compound	space group	system	method	remark	result	experiment
Ba2PbTi3O9	P3m1	-	PBE	doubtful: the cell and its end members may not have kept one structure	ΔH_mix relative to BaTiO3 (R3m) and PbTiO3 (R3m) 2.728 meV per atom	-
In2GaAl5N8	P3m1	neutral In-on-Al antisite (site 5 of 5), 48-atom cell, from the pure elements	PBE	-	defect formation enthalpy ΔHf 3.04 eV	-
Heusler MnCo2Sb	Fm-3m	(110) surface, 6.3 Å film	PBEsol	-	DOS near EF (about ±0.2 eV) 0.747 states/eV per atom; DOS spin polarization near EF 28.63 %; maximum site-projected spin moment 3.571 Bohr magnetons	-
B20 RuGe	P213	(001) surface, 4.8 Å film	PBEsol	-	γ_surf 1.55 J m-2	-
Bi1 O4 P1 Se4 Ta2	Cm, #8	-	MACE-MPA-0 (machine-learned potential)	-	cell volume per atom 22.0 Å3/atom	-
Ba1 Cu2 O6 Sr3	C2, #5	-	r2SCAN	doubtful: it includes the strain energy of another functional's geometry	ΔEf -2.29 eV per atom	-
ordered NiSi0.5Ge0.5	Pmc2_1, #26	-	PET-OMat-S (machine-learned potential)	-	ΔEf -0.36 eV per atom	-
BaNi2As2	C2/m	(001) surface, 11.9 Å film	PBE	-	vacuum work function 4.12 eV	-
Al1 Ga1 O3(010) surface	Cc, #9	8.4 Å film	PBE	-	calculated Eg^dir 3.179 eV	Al1 Ga1 O3 (alloy, R-3c): band gap 6.45 eV (film, XPS energy-loss onset)
Mo2 Se8 Ta1 W1	Pmm2, #25	neutral vacant Se site (Va_Se) (next to 2 Mo and 1 Ta), 24-atom cell, from the pure elements	PBE+D3(BJ)	-	defect formation enthalpy ΔHf 2.91 eV	-
ScAl2GaO6	R3	-	SevenNet-0 (machine-learned potential)	-	bulk modulus 205 GPa	-
Ge1 Sc2 Se1 Te3(100) surface	Imm2, #44	11.6 Å film	SevenNet-l3i5 (machine-learned potential)	-	γ_surf 0.13 J m-2	-
WMo	Cmmm	(010) surface, 13.4 Å film	PBEsol	-	vacuum work function 4.80 eV	-
Al1 As6 In4 Sc1	P3m1, #156	-	PBEsol	-	electron effective mass 0.05 m₀	-
Pt5InSi	P4/mmm	C substituting for Si, 1 in 4	PET-OMat-S (machine-learned potential)	-	energy of substitution 4.75 eV	-
Hf3 S5 Se3 Zr1	Pm, #6	-	PBE+D3(BJ)	-	cell volume per atom 22.7 Å3/atom	-